DFT results

We ran r2SCAN meta-GGA on Mg2TiRh4Ge in P4/mmm and found that its calculated Eg is 0.00 eV.
When Zn3IrBa in P4/nmm is calculated with r2SCAN meta-GGA, the Ba 5p electron count per atom (filled states) is 6.0, the centroid of the occupied Ba 5p PDOS (EF = 0) is -14.09 eV, the Ir 5d electron count per atom (filled states) is 8.7, the centroid of the occupied Ir 5d PDOS (EF = 0) is -2.40 eV, the Zn 3d electron count per atom (filled states) is 10 and the centroid of the occupied Zn 3d PDOS (EF = 0) is -6.92 eV.
When NiCo (alloy, Fm-3m) is measured, the ordered moment is 0.65 μB (for Ni, neutron diffuse scattering). When NiCo (Fm-3m) is measured, the ordered moment is 1.8 μB (for Co, neutron diffraction). When NiCo in C2/m is calculated with r2SCAN meta-GGA, the Co magnetic moment is 1.99 μ_B and the Ni magnetic moment is 0.81 μ_B.
We ran r2SCAN meta-GGA on GaPtRuSc in F-43m and found that its reflectivity at 450 nm is 42 %, its reflectivity at 550 nm is 44 %, its reflectivity at 633 nm is 50 % and its reflectivity at 650 nm is 51 %.
When germanium dioxide in Pna2_1 is calculated with r2SCAN shifted to the HSE06 gap, the direct absorption onset at α = 1 μm⁻¹ is 6.03 eV, the calculated optical absorption onset relative to Eg is 0.37 eV, the direct absorption onset at α = 10 μm⁻¹ is 6.42 eV, the optical absorption coefficient for vertical transitions at a wavelength of 589 nm is 0.00 per μm and the ideal solar cell efficiency for a 0.5 μm thick absorber with direct absorption only is 0.0 %.
When ZnPt3Y2 in Fmmm is calculated with r2SCAN meta-GGA, the CIE 1976 lightness is 75, the CIELAB a* (+ red, − green) is 0.00, the b* coordinate in CIELAB colour space is 0.00 and the CIELAB chroma is 0.00.
We ran r2SCAN meta-GGA on Ga2NiSc2 in Amm2 and found that its cell volume per atom is 17.1 Å³/atom.
We ran r2SCAN meta-GGA on Mg3Cu8In in R3m and found that its optical absorption per unit volume of a small spherical particle in water between 400 and 700 nm is 21 μm²/μm³ and its optical absorption per unit volume of a small spherical particle in water between 700 and 1350 nm is 3.0 μm²/μm³.
We ran r2SCAN meta-GGA on In4PdLa5 in P4/mmm and found that its reflectivity at 450 nm is 54 %, its reflectivity at 550 nm is 60 %, its reflectivity at 633 nm is 59 % and its reflectivity at 650 nm is 59 %.
When Pu3CeRb3S8 in R-3m is calculated with r2SCAN+rVV10, the cell volume per atom is 29.9 Å³/atom.
We ran r2SCAN+U+rVV10 on PuCuAg2Cl8 in P-1 and found that its enthalpy of formation is -1.22 eV per atom.
We ran r2SCAN shifted to the HSE06 gap on lanthanum titanium oxynitride in P1 and found that its calculated optical absorption onset relative to Eg is 0.56 eV, its direct absorption onset at α = 10 μm⁻¹ is 2.81 eV, its optical absorption coefficient for vertical transitions at a wavelength of 589 nm is 3.0 per μm and its ideal solar cell efficiency for a 0.5 μm thick absorber with direct absorption only is 15.1 %.
When CrHf3S8 in R-3m is calculated with r2SCAN+rVV10, the minimum Cr–S interatomic distance is 2.43 Å and the minimum Hf–S interatomic distance is 2.53 Å.
When TaSrO3 in Pnma is calculated with r2SCAN meta-GGA, the wavelength of the dip in reflectivity is 420 nm and the R_min at the reflectivity dip is 2 %.
When TaMnFeCo in F-43m is calculated with r2SCAN meta-GGA, the ωp is 3.56 eV, the rms band velocity at the Fermi level is 3.81 ×10⁵ m/s, the figure of merit ρ0λ is 16.5 ×10⁻¹⁶ Ω m² and the current spin polarization is 80 %.
When Bi3Sr6O2 in I4/mmm is calculated with r2SCAN+rVV10, the ρ × λ (worst axis) is 127 ×10⁻¹⁶ Ω m².
When Ba4CrSn3O12 in Im-3m is calculated with r2SCAN+U, the density is 7.02 g cm⁻³.
When AlCoSc3 in C2/m is calculated with r2SCAN meta-GGA, the average Bader charge of Sc is 1.14 e, the average Bader charge of Co is -2.83 e and the average Bader charge of Al is -0.61 e.
When MnLiF4 in P2_1/c is calculated with r2SCAN+U, the effective mass of electrons is 7.30 m_e.
When Rh6RuMg in P4/mmm is calculated with r2SCAN meta-GGA, the enthalpy of formation is -0.12 eV per atom.
We ran r2SCAN meta-GGA on Y4RhIn12 in Im-3m and found that its real part of the dielectric constant at a wavelength of 633 nm is -4.1 and its ε2 at 633 nm is 26.
We ran r2SCAN meta-GGA on beta-hafnium and found that its CIE 1976 lightness is 67, its CIELAB a* (+ red, − green) is 13, its b* coordinate in CIELAB colour space is 9 and its CIELAB chroma is 16.
When Pu3GeC in P63/mmc is calculated with r2SCAN meta-GGA, the CIE 1976 lightness is 75, the CIELAB a* (+ red, − green) is -2, the b* coordinate in CIELAB colour space is 3 and the CIELAB chroma is 4.
When Sn2AuRh2 in P4/mbm is calculated with r2SCAN meta-GGA, the ωp is 4.29 eV, the rms band velocity at the Fermi level is 5.07 ×10⁵ m/s, the figure of merit ρ0λ is 17.2 ×10⁻¹⁶ Ω m², the lowest plasma frequency ωp is 4.24 eV, the maximum plasma frequency is 4.40 eV and the ρ × λ (best axis) is 14.2 ×10⁻¹⁶ Ω m².